DFT results

We ran r²SCAN+U on MnSc2NpO8 [Cmmm] and found that its Mn-projected spin moment magnitude from a calculation with spin-orbit coupling is 2.61 μB and its Np-projected spin moment magnitude from a calculation with spin-orbit coupling is 0.99 μB. When Na5AuO2Se [P4/mmm] is calculated with DFT-r2SCAN, the calculated lowest direct bandgap is 2.23 eV and the bandgap calculated with spin–orbit coupling (SOC) is 1.94 eV. When SnGe2Se3 [P21/m] is calculated with r²SCAN+rVV10, the nearest-neighbour bond length d(Ge–Se) is 2.56 Å and the nearest-neighbour bond length d(Sn–Se) is 2.75 Å. When Mg3Al5 [P63/mmc] is calculated with DFT-r2SCAN, the average net Bader charge per Mg atom is 1.47 e and the average net Bader charge per Al atom is -0.88 e. When wolframite indium orthotantalate [P2/c] is calculated with r²SCAN + spin-orbit coupling, the magnitude of the valence-band spin splitting is 0.00 meV, the linear spin-splitting coefficient for holes is 0.00 eV Å, the CB spin splitting is 0.00 meV and the spin-splitting parameter α of the conduction band is 0.00 eV Å. When Ni2ZnGa [P4/mmm] is calculated with DFT-r2SCAN, the abs. cross section per particle volume (small sphere in water, 400–700 nm) is 25 μm²/μm³ and the abs. cross section per particle volume (small sphere in water, 700–1350 nm) is 7.0 μm²/μm³. When EuThPd2 [P21/m] is calculated with DFT-r2SCAN, the Eu 5d projected DOS at the Fermi level (states/eV per Eu atom) is 0.60, the Eu 4f projected DOS at the Fermi level (states/eV per Eu atom) is 0.55, the Th 6d projected DOS at the Fermi level (states/eV per Th atom) is 0.93, the Th 5f projected DOS at the Fermi level (states/eV per Th atom) is 0.21 and the Pd 4d projected DOS at the Fermi level (states/eV per Pd atom) is 0.11. When Ca2Ir2Sn2B [C2/m] is calculated with DFT-r2SCAN, the ε_2^inter(0.5 eV) is 19, the ε_2^inter(0.75 eV) is 26, the ε_2^inter(1 eV) is 20, the ε_2^inter(1.25 eV) is 20, the ε_2^inter(1.5 eV) is 16 and the ε_2^inter(2 eV) is 14. When Ti2PdAs2 [P63/mmc] is calculated with DFT-r2SCAN, the abs. cross section per particle volume (small sphere in water, 400–700 nm) is 16 μm²/μm³ and the abs. cross section per particle volume (small sphere in water, 700–1350 nm) is 5.8 μm²/μm³. When La2Ag2SnSi [P3m1] is calculated with DFT-r2SCAN, the CIE 1976 lightness is 76, the CIE 1976 a* coordinate is 3, the yellowness (b*) is 2 and the C*_ab is 4. When Fe3Co4 [R3m] is calculated with DFT-r2SCAN, the formation enthalpy is -0.12 eV/atom. When Ti2PtCu [P4/mmm] is calculated with DFT-r2SCAN, the avg. Bader vol. (Ti) is 10.6 Å³, the avg. Bader vol. (Pt) is 23.1 Å³ and the avg. Bader vol. (Cu) is 15.0 Å³. When LaCdSbO [P4/nmm] is calculated with DFT-r2SCAN, the electron occupation of the 5s subshell per antimony atom is 1.7, the normalized first moment of the occupied Sb 5s projected density of states about the VBM is -9.37 eV, the electron occupation of the 5p subshell per antimony atom is 4.3, the normalized first moment of the occupied Sb 5p projected density of states about the VBM is -2.43 eV, the electron occupation of the 2p subshell per oxygen atom is 4.7 and the normalized first moment of the occupied O 2p projected density of states about the VBM is -4.23 eV. Experimentally, Na2BaCuV2O8 (C2/c) has a Curie-Weiss temperature of -3 K (for Cu, roughly, by magnetic susceptibility, on a polycrystal). When Na2BaCuV2O8 [C2/c] is calculated with r²SCAN+U, the θ_CW is -1.7 K. When Y6FeTe2 [P-62m] is calculated with r²SCAN+rVV10, the formation enthalpy is -0.70 eV/atom. We ran DFT-r2SCAN on Zn2SnS4 [I-42m] and found that its bulk modulus B is 41.8 GPa. When Li2CeO3 [Cmmm] is calculated with DFT-r2SCAN, the formation enthalpy is -2.81 eV/atom. We ran DFT-r2SCAN on BaSrGa2 [P4/mmm] and found that its abs. cross section per particle volume (small sphere in water, 400–700 nm) is 28 μm²/μm³ and its abs. cross section per particle volume (small sphere in water, 700–1350 nm) is 7.0 μm²/μm³. We ran r²SCAN+U+rVV10 on CsTlFe2Cl8 [C2/m] and found that its normalized first moment of the occupied Fe 3d projected density of states about the VBM is -5.29 eV, its electron occupation of the 3p subshell per chlorine atom is 5.5 and its normalized first moment of the occupied Cl 3p projected density of states about the VBM is -1.51 eV. We ran DFT-r2SCAN on SrCaU2O8 [R-3m] and found that its formation enthalpy is -3.46 eV/atom. We ran r²SCAN shifted to the HSE06 gap on arsenopyrite-type RuSbTe and found that its static index of refraction (electronic only) is 4.23, its electronic part of the relative permittivity (ε_el) is 17.9, its real refractive index (589 nm) is 5.03, its optical anisotropy Δn in the long-wavelength limit is 0.167, its double refraction for 589 nm light is 0.785 and its lowest photon energy with direct absorption coefficient α_dir ≥ 1 μm⁻¹ is 1.46 eV. Experimentally, PtHg4 (Im-3m) has a volume of 23.67 Å³/atom (diffraction). When PtHg4 [Im-3m] is calculated with DFT-r2SCAN, the atomic volume is 24.8 Å3/atom. When Sc12Ni6Ga [Im-3] is calculated with DFT-r2SCAN, the Sc magnetic moment is 0.06 μB and the Ni magnetic moment is 0.05 μB. We ran DFT-r2SCAN on Y3Pd20P6 [Fm-3m] and found that its intensity reflection coefficient at 450 nm is 41 %, its intensity reflection coefficient at 550 nm is 46 %, its intensity reflection coefficient at 633 nm is 51 % and its intensity reflection coefficient at 650 nm is 51 %. We ran r²SCAN+rVV10 on C16H48Si8 [P-1] and found that its stiffness coefficient c24 is -1.1 GPa, its stiffness coefficient c25 is -1.7 GPa, its stiffness coefficient c26 is -1.8 GPa, its stiffness coefficient c34 is -2.6 GPa, its stiffness coefficient c35 is 1.6 GPa and its stiffness coefficient c36 is -0.2 GPa. We ran r²SCAN+rVV10 on Rb2HgSnBr6 [R-3] and found that its m_e* is 0.26 m₀. We ran r²SCAN+rVV10 on La2NiAs [Cmcm] and found that its g(E_F) is 0.61 per eV per atom. When TlSrCrF6 [Imma] is calculated with r²SCAN+U, the m_e* is 2.30 m₀. We ran r²SCAN + spin-orbit coupling on PbMgSi2O6 [C2/c] and found that its magnitude of the valence-band spin splitting is 0.00 meV, its linear spin-splitting coefficient for holes is 0.00 eV Å, its CB spin splitting is 0.00 meV and its spin-splitting parameter α of the conduction band is 0.00 eV Å. When La2CuSn3 [Cm] is calculated with DFT-r2SCAN, the density of states at the Fermi level with spin-orbit coupling is 0.60 per eV per atom. We ran r²SCAN+U on CrIrO4 [P2/c] and found that its g(E_F) is 0.33 per eV per atom. We ran DFT-r2SCAN on Ba3In2Al2 [C2/m] and found that its g(E_F) is 0.53 per eV per atom.